With PET-OMat-S (machine-learned potential), we obtain for Ti2NbAlC2 in #186 (remark: without LO-TO splitting) a highest zone-center phonon frequency of 652 cm-1.

Calculations on RbBrF2 in #166 with r²SCAN (remark: without LO-TO splitting) yield a highest zone-center phonon frequency of 456 cm-1.

With SevenNet-l3i5 (machine-learned potential), we obtain for ordered W0.5Mo0.5Pt2 in #123 (remark: without LO-TO splitting) a highest zone-center phonon frequency of 211 cm-1.

Calculations on Mo2Ga2C in P63/mmc with PET-OMAD-S (machine-learned potential) (remark: without LO-TO splitting) yield a highest zone-center phonon frequency of 641 cm-1.

Calculations on antiperovskite Mn3PtN with r²SCAN (remark: not the ground state; without LO-TO splitting) yield a highest zone-center phonon frequency of 599 cm-1.

Calculations on InGeGaTe3 in #107 (+2% biaxial strain in the (100) plane, other dimensions held) with GGA-PBEsol (remark: without LO-TO splitting) yield a highest zone-center phonon frequency of 142 cm-1.

With r²SCAN, we obtain for BaCdCu2Zn in #119 (remark: without LO-TO splitting) a highest zone-center phonon frequency of 154 cm-1.

Calculations on KRhO2 in #160 with MACE-MPA-0 (machine-learned potential) (remark: without LO-TO splitting) yield a highest zone-center phonon frequency of 434 cm-1.

Calculations on Co3Ag2Cu in #12 with EAM (force field) (remark: without LO-TO splitting) yield a highest zone-center phonon frequency of 259 cm-1.

With r²SCAN+D3(BJ), we obtain for InSbTe3 in R3m (+1.5% shear strain between [1-100] and [0001]) (remark: without LO-TO splitting) a highest zone-center phonon frequency of 170 cm-1.

With r²SCAN, we obtain for MnGa2S4 in I-4 (+3% biaxial strain in the (001) plane, other dimensions held) (remark: without LO-TO splitting) a highest zone-center phonon frequency of 343 cm-1.

With SevenNet-0 (machine-learned potential), we obtain for LiCu3 in #221 (remark: without LO-TO splitting) a highest zone-center phonon frequency of 438 cm-1.

Calculations on InHCl in #139 (at 2 GPa) with HISS (remark: without LO-TO splitting) yield a highest zone-center phonon frequency of 4415 cm-1.

With r²SCAN, we obtain for FeCo4Pd in #156 (on the lattice of FeCo4Ni) (remark: without LO-TO splitting) a highest zone-center phonon frequency of 300 cm-1.

Calculations on Sn7GeAs8Se8 in #3 with rVV10 (remark: without LO-TO splitting) yield a highest zone-center phonon frequency of 259 cm-1.

When unstrained LiO (P63/mmc) is measured, the highest zone-centre phonon is 788 cm⁻¹ (powder, Raman). Calculations on hexagonal lithium peroxide (-1% biaxial strain in the (11-20) plane) with r²SCAN (remark: without LO-TO splitting) yield a highest zone-center phonon frequency of 843 cm-1.

With PET-OMat-S (machine-learned potential), we obtain for KNaTl2Si2 in #99 (remark: without LO-TO splitting) a highest zone-center phonon frequency of 207 cm-1.

With HSEsol, we obtain for CaInVF6 in #149 (-2.25% uniaxial strain along [0001]) (remark: without LO-TO splitting) a highest zone-center phonon frequency of 518 cm-1.

Calculations on ScRhFeCd in #216 with HISS (remark: doubtful: the run may have ended in a false, metastable or unconverged electronic or spin state; without LO-TO splitting) yield a highest zone-center phonon frequency of 245 cm-1.

With GGA-PBEsol, we obtain for LaInSe3 in #11 (on the lattice of YInSe3) (remark: without LO-TO splitting) a highest zone-center phonon frequency of 251 cm-1.

With HSE, we obtain for Sr2RuGa in #160 (-1.5% biaxial strain in the (0001) plane) (remark: without LO-TO splitting) a highest zone-center phonon frequency of 266 cm-1.

Calculations on HfNi5 in #65 with MACE-MPA-0 (machine-learned potential) (remark: without LO-TO splitting) yield a highest zone-center phonon frequency of 224 cm-1.

Calculations on Ag2CdGeS4 in #82 with HSE (remark: without LO-TO splitting) yield a highest zone-center phonon frequency of 376 cm-1.

With HSE, we obtain for RaAu2Cl6 in #71 (remark: without LO-TO splitting) a highest zone-center phonon frequency of 337 cm-1.